Computed values

compound, symmetry, case, theory, remark, result, lab value
Fe-Pt-Ni compound Fe2PtNi, P3m1, using the Ru2PtNi cell parameters, PBEsol, -, density of states within about 0.2 eV of the Fermi level 1.155 states/eV per atom; mean Fermi velocity 2.604 10⁵ m/s; spin polarisation near the Fermi level -67.27 %; largest spin moment on one atom 2.785 μB, -
CaPd2Si2, I4/mmm, -, r²SCAN, -, density of states within about 0.2 eV of the Fermi level 0.522 states/eV per atom, -
Ga3AlN2As2, Cm, on the lattice of Ga3AlN2P2, r²SCAN, -, density of states within about 0.2 eV of the Fermi level 0.020 states/eV per atom, -
TiAgPt2, P4/mmm, -, PBEsol, -, density of states within about 0.2 eV of the Fermi level 1.055 states/eV per atom; mean Fermi velocity 2.191 10⁵ m/s; spin polarisation near the Fermi level 46.21 %; largest spin moment on one atom 0.487 μB; Drude plasma energy (mean over directions) 3.647 eV; Drude plasma energy (in the basal plane) 3.241 eV, -
LaZn, Pm-3m, -, PBEsol, -, density of states within about 0.2 eV of the Fermi level 1.009 states/eV per atom; mean Fermi velocity 4.271 10⁵ m/s, -
ordered Si0.5Ge0.5, P63/mmc, -, PBEsol, -, density of states within about 0.2 eV of the Fermi level 0.363 states/eV per atom; mean Fermi velocity 11.16 10⁵ m/s; energy relative to the Cc structure 266.5 meV/atom, -
GeBiInTe4, I-4m2, at 2 GPa, PBEsol, doubtful, density of states within about 0.2 eV of the Fermi level 0.291 states/eV per atom, -
PtSSe, -, sheet, LDA, -, density of states within about 0.2 eV of the Fermi level 0.806 states/eV per atom, -
cubic perovskite SrCoO3, Pm-3m, "-3% biaxial strain in (001), no Poisson relaxation", PBEsol, -, "density of states within about 0.2 eV of the Fermi level 0.630 states/eV per atom; spin polarisation near the Fermi level -75.83 %; largest spin moment on one atom 1.795 μB; energy relative to the unstrained cell 26.08 meV/atom; mean in-plane stress, positive in tension -13.83 GPa", "SrCoO3 (cubic perovskite, Pm-3m): ordered moment = 2.5 μB (single crystal, for Co, high-pressure synthesis)"
Cu-Sn compound Cu5Sn3, P-6m2, using the Cu5Co3 cell parameters, PBE, -, density of states within about 0.2 eV of the Fermi level 0.269 states/eV per atom, -
TiIn, P4/mmm, +1.5% uniaxial strain along [100], PBE, -, "density of states within about 0.2 eV of the Fermi level 0.837 states/eV per atom; mean Fermi velocity 3.577 10⁵ m/s; energy relative to the unstrained cell 1.745 meV/atom; uniaxial stress, positive in tension 1.982 GPa", -
rock-salt TiN, Fm-3m, -, WC, -, density of states within about 0.2 eV of the Fermi level 0.404 states/eV per atom; mean Fermi velocity 7.287 10⁵ m/s; shear modulus (Hill average) 197.9 GPa; Young's modulus (Hill average) 485.0 GPa; elastic constant C11 627.6 GPa; elastic constant C12 127.9 GPa, "shear modulus = 173 GPa (Brillouin scattering), Young's modulus = 345 GPa, C11 = 631 GPa (cubic), C12 = 165 GPa (cubic)"
Pt, Fm-3m, -1.5% biaxial strain in the (001) plane, r²SCAN, -, "density of states within about 0.2 eV of the Fermi level 1.737 states/eV per atom; mean Fermi velocity 4.226 10⁵ m/s; energy relative to the unstrained cell 4.780 meV/atom; mean in-plane stress, positive in tension -3.602 GPa", -
ZrSi (zirconium silicide), Cmmm, -, WC, -, density of states within about 0.2 eV of the Fermi level 0.471 states/eV per atom, -
L12 MnNi3, -, -, r²SCAN, -, density of states within about 0.2 eV of the Fermi level 0.483 states/eV per atom; spin polarisation near the Fermi level -27.47 %; largest spin moment on one atom 3.619 μB, "ordered moment = 3.18 μB (for Mn, ordered alloy, average Mn moment)"
NiAs-type TiSb, -, +3% uniaxial strain parallel to [0001], SCAN, -, density of states within about 0.2 eV of the Fermi level 0.886 states/eV per atom; mean Fermi velocity 2.752 10⁵ m/s, -
CsCl-type FeAl, -, P = 7.5 GPa, PBE+D2, -, density of states within about 0.2 eV of the Fermi level 1.016 states/eV per atom; mean Fermi velocity 3.405 10⁵ m/s; spin polarisation near the Fermi level -70.64 %; largest spin moment on one atom 0.672 μB, FeAl (Pm-3m) at ambient pressure: ordered moment = 0 μB (for Fe)
hexagonal ReB2, P63/mmc, P = 6 GPa, TPSS, -, density of states within about 0.2 eV of the Fermi level 0.213 states/eV per atom, -
Ca2Au2Pb, P4/mbm, +2% uniaxial strain along [110], r²SCAN, -, "density of states within about 0.2 eV of the Fermi level 0.404 states/eV per atom; uniaxial stress, positive in tension 1.151 GPa", -
Co-Pt-Pd-Ru compound CoPtPdRu, Pmmm, -, LDA (VWN), -, density of states within about 0.2 eV of the Fermi level 1.640 states/eV per atom; mean Fermi velocity 2.912 10⁵ m/s; spin polarisation near the Fermi level -12.45 %; largest spin moment on one atom 1.652 μB, -
Ta2TiC3 (tantalum titanium carbide), P-3m1, biaxially strained by -2.25% in the (11-20) plane, PBE, "doubtful: the average over energy may be far from the value at the Fermi level itself, and can even change the other way", density of states within about 0.2 eV of the Fermi level 0.317 states/eV per atom, -
Sc-Cu compound ScCu2, I4/mmm, -, PBEsol, -, density of states within about 0.2 eV of the Fermi level 0.385 states/eV per atom; mean Fermi velocity 5.022 10⁵ m/s; melting point 1119 K, melting point = 1263 K
TiMo3N2 (titanium molybdenum nitride), Imm2, biaxially strained by -1% in the (001) plane, PBE, -, "density of states within about 0.2 eV of the Fermi level 0.396 states/eV per atom; energy relative to the unstrained cell 4.503 meV/atom; mean in-plane stress, positive in tension -5.909 GPa", -
PbSnO2Te, I4mm, -, rev-vdW-DF2, -, density of states within about 0.2 eV of the Fermi level 0.300 states/eV per atom, -
HfTe2 (hafnium telluride), P-3m1, -, LDA, -, density of states within about 0.2 eV of the Fermi level 0.310 states/eV per atom; mean Fermi velocity 5.226 10⁵ m/s, -
HfNbO4 (hafnium niobium oxide), R-3m, -, r²SCAN, -, density of states within about 0.2 eV of the Fermi level 0.973 states/eV per atom, -
MnP-type PdGe, -, -, LDA, -, density of states within about 0.2 eV of the Fermi level 0.249 states/eV per atom, -
Li-Ag-Sn compound Li2AgSn, F-43m, -, AM05, -, density of states within about 0.2 eV of the Fermi level 0.270 states/eV per atom; mean Fermi velocity 9.984 10⁵ m/s, -
HfBiCl, -, "sheet, +3% biaxial strain in its plane", PBE, -, "density of states within about 0.2 eV of the Fermi level 0.607 states/eV per atom; mean in-plane stress, positive in tension 2.590 N/m", -
NbWS3Se, P3m1, biaxially strained by -2% in the (0001) plane, GFN1-xTB (tight binding), -, "density of states within about 0.2 eV of the Fermi level 0.749 states/eV per atom; energy relative to the unstrained cell 7.504 meV/atom; mean in-plane stress, positive in tension -3.585 GPa", -
Li2AlGa2As (lithium aluminum gallium arsenide), P3m1, -, PBEsol, -, density of states within about 0.2 eV of the Fermi level 0.205 states/eV per atom, -
Cd2FeClBr5, P3m1, -, LDA, -, density of states within about 0.2 eV of the Fermi level 0.519 states/eV per atom; spin polarisation near the Fermi level -100 %; largest spin moment on one atom 3.504 μB, -